Crystal & Symmetry & Case & lab value & Theory & Result \\
\hline
In$_{5}$P$_{3}$As$_{2}$ & Cm, #8 & - & - & r2SCAN meta-GGA & lattice constant a 14.04 Å; lattice constant b 4.235 Å; lattice constant c 10.37 Å; density 5.059 g/cm³; mean distance to the nearest neighbour 2.575 Å; β of the conventional cell 119.5 ° \\
LaY$_{3}$N$_{4}$ & Cmmm, #65 & - & - & DFT (PBEsol) & lattice constant a 7.028 Å; lattice constant b 9.920 Å; lattice constant c 3.502 Å; density 6.280 g/cm³; mean distance to the nearest neighbour 2.455 Å; shortest distance from N to its first shell of neighbours 2.427 Å \\
Ga$_{4}$PAsSb$_{2}$ & Cm, #8 & - & - & DFT (PBEsol) & lattice constant a 13.63 Å; lattice constant b 4.128 Å; lattice constant c 7.143 Å; density 5.272 g/cm³; mean distance to the nearest neighbour 2.461 Å; β of the conventional cell 100.1 ° \\
Tl3SbCl6 & Fm-3m & at 1.5 GPa & - & DFT (PBE) & lattice constant a 11.05 Å; density 4.661 g/cm³; mean distance to the nearest neighbour 2.909 Å; shortest distance from Tl to its first shell of neighbours 2.902 Å; longest distance from Tl to its first shell of neighbours 3.910 Å; change in volume -6.845 % \\
ZrTi$_{2}$MoSi$_{8}$ & C222, #21 & -3.6% uniaxial strain along [001] & - & DFT (PBE) & lattice constant a 8.407 Å; lattice constant b 8.746 Å; lattice constant c 4.668 Å; density 4.912 g/cm³; mean distance to the nearest neighbour 2.545 Å; shortest distance from Zr to its first shell of neighbours 2.653 Å \\
Co4GeSi & P-6m2 & - & - & DFT (PBE) & lattice constant a 3.944 Å; lattice constant c 4.956 Å; density 8.370 g/cm³; mean distance to the nearest neighbour 2.328 Å \\
Sn$_{2}$Si$_{7}$C & P1, #1 & -1.2% biaxial strain in the (001) plane & - & r2SCAN meta-GGA & lattice constant a 3.776 Å; lattice constant b 5.380 Å; lattice constant c 10.26 Å; density 3.748 g/cm³; mean distance to the nearest neighbour 2.226 Å; shortest distance from Si to its first shell of neighbours 1.916 Å \\
CuGaSSe & I212121 & - & - & DFT (PBEsol) & lattice constant a 5.427 Å; lattice constant b 5.458 Å; lattice constant c 10.85 Å; density 5.049 g/cm³; mean distance to the nearest neighbour 2.318 Å \\
WMoSe2Te2 & P-6m2 & - & - & r2SCAN+D3(BJ) & lattice constant a 3.416 Å; lattice constant c 13.56 Å; density 8.400 g/cm³; mean distance to the nearest neighbour 2.628 Å; shortest distance from Se to its first shell of neighbours 2.553 Å; longest distance from Se to its first shell of neighbours 2.553 Å \\
defect chalcopyrite MnGa$_{2}$S$_{4}$ & - & spins ferromagnetic & MnGa2S4 (I-4): a = 5.46 Å (single crystal, X-ray diffraction); MnGa2S4 (α, C2/c): density = 3.6 g/cm³ (X-ray density) & DFT (PBEsol) & lattice constant a 5.363 Å; lattice constant c 10.32 Å; density 3.610 g/cm³; mean distance to the nearest neighbour 2.315 Å \\
La$_{3}$CoNi$_{2}$Hg & Cmcm, #63 & - & - & DFT (PBE) & lattice constant a 4.280 Å; lattice constant b 10.60 Å; lattice constant c 13.73 Å \\
Nd$_{2}$NiPtO$_{6}$ & P2$_{1}$/c, #14 & - & - & PBE+U & lattice constant a 5.472 Å; lattice constant b 5.800 Å; lattice constant c 9.563 Å; β of the conventional cell 124.9 ° \\